Simulation summary

ilmenite-type SnCaO3, -1% uniaxial strain along [11-20]; HSE06; lattice constant c: 15.37 Å; density: 5.161 g/cm³; mean distance to the nearest neighbour: 2.093 Å; shortest distance from Ca to its first shell of neighbours: 2.283 Å; longest distance from Ca to its first shell of neighbours: 2.477 Å; mean transverse strain: 0.345 %; vs experiment: unstrained SnCaO3 (R-3): a = 5.487, c = 15.287 Å (diffraction); unstrained SnCaO3 (perovskite type, Pnma): density 5.572 g/cm³ (X-ray cell volume)
potassium bismuth telluride (KBiTe2) (No. 166); HSE06; calculated smallest direct gap: 1.849 eV
MgCdTe2 (Cm); r2SCAN; density: 4.715 g/cm³; mean distance to the nearest neighbour: 2.807 Å; lattice constant a: 15.28 Å; lattice constant b: 4.612 Å; lattice constant c: 7.960 Å; β of the conventional cell: 100.1 °
MnCo2Pb3 (Cmmm), on the lattice of MnCo2Sn3; HSE06 (remark: doubtful: it relaxed to a cell whose proportions differ from the given one's by over 8%); net moment: 1.23 μB/atom
Sn3TaS5TeSe2 (No. 6); r2SCAN; density of states within about 0.4 eV of the Fermi level: 0.202 states/eV per atom
cubic Laves phase Cr2Ti; TM; volume: 13.1 Å³/atom; vs experiment: Cr2Ti (P63/mmc): volume 14.05 Å³/atom (diffraction)
magnesium zinc oxide (Mg2Zn3O5) (No. 8); PBEsol; elastic Debye temperature: 444.1 K
magnesium indium sulfide (MgIn2S4) (No. 111); PBEsol; energy of formation: -0.80 eV/atom
Ti2VSiC4 (No. 156), -1.5% uniaxial strain along [11-20], other dimensions held; PBEsol; calculated band gap: 0.00 eV
mercury tin selenide (HgSnSe) (No. 67), at 1.5 GPa; HSE06; volume: 26.4 Å³/atom
TaRb2SCl5 (No. 107); r2SCAN; lattice constant a: 7.040 Å; lattice constant c: 10.44 Å; density: 3.604 g/cm³; mean distance to the nearest neighbour: 2.630 Å
NiIn2 intermetallic (No. 225); SevenNet-l3i5 (machine-learned potential); energy of formation: -0.11 eV/atom
GaInB2P3Sb (No. 8); LDA; density of states within about 0.2 eV of the Fermi level: 0.176 states/eV per atom
NiTeSe (No. 156), on the lattice of PdTeSe; OFR2; density of states within about 0.2 eV of the Fermi level: 0.502 states/eV per atom; mean Fermi velocity: 4.727 10⁵ m/s
cotunnite (PbCl2) (No. 62); PET-OMAD-S (machine-learned potential); volume: 25.6 Å³/atom; vs experiment: volume 25.91 Å³/atom (diffraction)
MgZn4Se2Te3 (R3m); HSE06; calculated smallest direct gap: 1.573 eV